DFT results

PBEsol run on NiCo2RuSi2 (P3m1) finished: lattice constant a = 3.948 Å, lattice constant c = 4.905 Å, density = 8.373 g/cm³, mean distance to the nearest neighbour = 2.356 Å
r²SCAN run on HgZnSSe (P3m1) finished: lattice constant a = 4.088 Å, lattice constant c = 13.49 Å, density = 6.413 g/cm³, mean distance to the nearest neighbour = 2.457 Å
r²SCAN run on Ga2AlAs2Sb (P3m1) finished: lattice constant a = 4.114 Å, lattice constant c = 20.37 Å, density = 4.871 g/cm³, mean distance to the nearest neighbour = 2.502 Å
r²SCAN run on PtPdNi2SiGe3 (Pm), -0.8% uniaxial strain along [001] finished: lattice constant a = 5.523 Å, lattice constant b = 3.524 Å, lattice constant c = 5.935 Å, density = 9.559 g/cm³, mean distance to the nearest neighbour = 2.368 Å, shortest distance from Ge to its first shell of neighbours = 2.321 Å
r²SCAN run on beta-Pt3Nb, (010) plane strained biaxially by -3.6% finished: lattice constant a = 4.721 Å, lattice constant b = 5.796 Å, lattice constant c = 9.011 Å, density = 18.59 g/cm³, mean distance to the nearest neighbour = 2.693 Å, shortest distance from Pt to its first shell of neighbours = 2.660 Å; vs lab value: Pt3Nb (P21/m): b = 5.537 Å (on the paper's own axes)
r²SCAN run on CaVCrB6 (Imm2) finished: lattice constant a = 3.053 Å, lattice constant b = 6.687 Å, lattice constant c = 8.276 Å, density = 4.086 g/cm³, mean distance to the nearest neighbour = 1.959 Å, shortest distance from V to its first shell of neighbours = 2.156 Å
PBEsol run on SiO2 (Ia-3d), (111) plane strained biaxially by +0.75% finished: lattice constant a = 13.61 Å, density = 1.900 g/cm³, mean distance to the nearest neighbour = 1.619 Å, shortest distance from O to its first shell of neighbours = 1.618 Å, longest distance from O to its first shell of neighbours = 1.624 Å, strain normal to the (111) plane = -0.769 %; vs lab value: unstrained SiO2 (amorphous, fused quartz glass): density = 2.2 g/cm³ (293 K)
HSE06 run on UBa2P2O10 (C2/m) finished: lattice constant a = 12.62 Å, lattice constant b = 5.503 Å, lattice constant c = 7.041 Å, density = 5.115 g/cm³, mean distance to the nearest neighbour = 1.731 Å, β of the conventional cell = 102.8 °; vs lab value: a = 12.602, b = 5.388, c = 6.953 Å (293 K, X-ray diffraction, on the paper's own axes)
rVV10 run on VZrS3Se (Pm), under uniaxial strain of -1.5% in the [010] direction finished: lattice constant a = 5.896 Å, lattice constant b = 3.474 Å, lattice constant c = 6.162 Å, density = 4.175 g/cm³, mean distance to the nearest neighbour = 2.466 Å, shortest distance from V to its first shell of neighbours = 2.412 Å
r2SCAN+D3(BJ) run on C2N2Te2Se (Pnma), at 1 GPa finished: lattice constant a = 10.46 Å, lattice constant b = 14.03 Å, lattice constant c = 4.364 Å, density = 4.004 g/cm³, mean distance to the nearest neighbour = 1.614 Å, mean distance from the Te site to its first shell of neighbours = 2.062 Å
r2SCAN+D3(BJ) run on Sn5MgO6 (P4mm), (001) plane strained biaxially by +1% finished: lattice constant a = 3.858 Å, lattice constant c = 14.09 Å, density = 5.651 g/cm³, mean distance to the nearest neighbour = 2.165 Å, shortest distance from Mg to its first shell of neighbours = 1.973 Å, longest distance from Mg to its first shell of neighbours = 1.973 Å
r²SCAN run on W2B (I4/mcm) finished: lattice constant a = 5.559 Å, lattice constant c = 4.761 Å, density = 17.09 g/cm³, mean distance to the nearest neighbour = 2.382 Å, shortest distance from W to its first shell of neighbours = 2.382 Å, longest distance from W to its first shell of neighbours = 3.039 Å; vs lab value: a = 5.564 Å (tetragonal), density = 17.14 g/cm³ (γ, tetragonal)
HSE06+D3 run on TiSeS4 (P2/m), (100) plane strained biaxially by -2.4% finished: lattice constant a = 5.899 Å, lattice constant b = 3.365 Å, lattice constant c = 5.936 Å, density = 3.595 g/cm³, mean distance to the nearest neighbour = 2.401 Å, shortest distance from Se to its first shell of neighbours = 2.424 Å
HSE06+D3 run on PICl6 (P-421m), at 8 GPa finished: lattice constant a = 8.377 Å, lattice constant c = 5.185 Å, density = 3.382 g/cm³, mean distance to the nearest neighbour = 2.133 Å, shortest distance from I to its first shell of neighbours = 2.482 Å, longest distance from I to its first shell of neighbours = 2.482 Å; vs lab value: PICl6 (tetragonal, P-421m) at ambient pressure: density = 2.53 g/cm³ (single crystal, X-ray density from lattice constants, X-ray diffraction); PICl6 (P-421m) at ambient pressure: a = 9.26, c = 5.68 Å (crystal structure determination)
r²SCAN run on LaTaO4 (Cmc21), -3% uniaxial strain along [100] finished: lattice constant a = 3.837 Å, lattice constant b = 14.76 Å, lattice constant c = 5.762 Å, density = 7.816 g/cm³, mean distance to the nearest neighbour = 2.018 Å, shortest distance from Ta to its first shell of neighbours = 1.891 Å; vs lab value: LaTaO4 (Cmc21): a = 3.935, b = 14.757, c = 5.633 Å (diffraction, on the paper's own axes)
r²SCAN run on TaTiRu2 (Pmma) finished: lattice constant a = 4.418 Å, lattice constant b = 4.409 Å, lattice constant c = 6.319 Å, density = 11.62 g/cm³, mean distance to the nearest neighbour = 2.586 Å, shortest distance from Ta to its first shell of neighbours = 2.594 Å